DFT results

1. huntite-type B4Ga3NdO12: r²SCAN+rVV10 mean atomic volume 10 A^3/atom; vs measured: volume = 9.77 Å³/atom (diffraction)
2. AlB2-type B2Mn: r²SCAN bulk modulus B0 196 GPa; vs measured: bulk modulus = 169.9 GPa (powder, X-ray diffraction in a diamond anvil cell)
3. triclinic CuNi3O6 (space group No. 2): r²SCAN mean atomic volume 10 A^3/atom
4. Ti4NbTe8 (space group Cm): r²SCAN+rVV10 ρ_calc 6.45 g/cm^3, decomposition energy ΔEd (compound minus competing phases) 16 meV/atom, cohesive energy (E_coh) 4.37 eV atom⁻¹, density of states at the Fermi level 0.33 per eV per atom
5. monoclinic Ca2O8V3 (space group No. 12): HSE06 E_f -2.9 eV atom⁻¹
6. double perovskite CuO6Sr2Te: HSE06 calculated Eg^dir 3.70 eV, ρ_calc 6.12 g/cm^3, decomposition energy ΔEd (compound minus competing phases) -3 meV/atom
7. rhombohedral CoMn3Si4 (space group No. 146): r²SCAN (remark: not an altermagnet) spin polarisation of the current along its most favourable direction 0.00 %, maximum altermagnetic spin splitting 0.00 eV, mean altermagnetic band splitting 0.000 eV
8. ThNi5 (space group P6/mmm), (0001) surface: r²SCAN surface energy σ 2.2 J m-2
9. SrNiH3 (space group Pm-3m): r²SCAN (remark: the crystal is unstable) energy required to liberate one H2 molecule 0.60 eV per molecule
10. zircon-type O4PSc: derived from r²SCAN and from AFQMC on cohesion (with the RPA's size correction) volumetric cohesive energy from auxiliary-field quantum Monte Carlo 0.5987 eV/Å³
11. monoclinic S4SnSr2 (space group No. 11): r²SCAN magnetization M 0.0 μ_B/atom
12. hexagonal BMn6Si2 (space group No. 189), (11-21) slab: r²SCAN surface energy σ 1.9 J m-2
13. CsSc2F7 (space group Cmmm): HSE06 calculated electronic band gap 8.0 eV
14. hexagonal Li3N (space group No. 191): derived from r²SCAN and from AFQMC on cohesion (with the RPA's size correction) volumetric cohesive energy from auxiliary-field quantum Monte Carlo 0.265 eV/Å³
15. rhombohedral BO3Rh (space group No. 167): HSE06 calculated electronic band gap 3.1 eV
16. tetragonal Bi2O2Sr5 (space group No. 123): HSE06 calculated electronic band gap 1.2 eV
17. Ca3N2 (space group Ia-3): r²SCAN E_f -1.0 eV atom⁻¹; vs measured: formation enthalpy = -439.3 kJ/mol (single crystal, 298 K)
18. tetragonal Cs3IrO4 (space group No. 139): r²SCAN magnetization M 0.0 μ_B/atom
19. tetragonal GaMnNi2 (space group No. 139): r²SCAN mean atomic volume 12 A^3/atom
20. rhombohedral Cu3MnPt4 (space group No. 166): r²SCAN shear modulus μ 78 GPa, Young's modulus of elasticity 207 GPa
21. rhombohedral In2STe2 (space group No. 160): r²SCAN+rVV10 shear modulus μ 11 GPa, Young's modulus of elasticity 29 GPa
22. rhombohedral C2Ti2Zr (space group No. 166): PBEsol+DMFT at 600 K with a fixed double counting relative DMFT spectral weight of the magnetic ions at the poorer gap edge (taken as 0 for no gap or a gap set by a wide band) 0.00 %
23. monoclinic Co2O5Zn (space group No. 12), non-spin-polarized: r²SCAN mean atomic volume 10 A^3/atom
24. monoclinic AlCuSeTe (space group No. 9): r²SCAN+rVV10, at 300 K with vibrations r2SCAN volume at room temperature including vibrational effects 24.29 A^3/atom